Computed values

| formula | space group | theory | average volume per atom [Å³/atom] | experiment |
|---|---|---|---|---|
| YSbI6 | #146 | PET-OMat-S+D3(BJ) (machine-learned potential) | 41 | - |
| Pb3Sn2SSe4 | #160 | MACE-MPA-0 (machine-learned potential) | 29 | - |
| SnGeSb2SeTe4 | #8 | r2SCAN meta-GGA | 32 | - |
| Cd2Ni5Zn5 | P-3m1 | DFT (PBEsol) | 14 | - |
| Sc3In2N5 | Immm | DFT (PBEsol) | 12 | - |
| C49-TiSi2 | - | DFT-LDA | 14 | TiSi2 (Fddd): volume = 14.14 Å³/atom (diffraction) |
| In2NP | R3m | DFT-LDA | 20 | - |
| Cs3LaLu2S6 | C2/m | PET-OMat-S (machine-learned potential) | 30 | - |
| AgCuCl2 | #156 | DFT (PBE) | 23 | - |
| rock-salt BaO | #225 | AM05 | 21 | - |
| AlTaO4 | C2/m | SevenNet-0 (machine-learned potential) | 12 | volume = 11.73 Å³/atom (diffraction) |
| SnGeO4 | Cmmm | SevenNet-l3i5 (machine-learned potential) | 11 | - |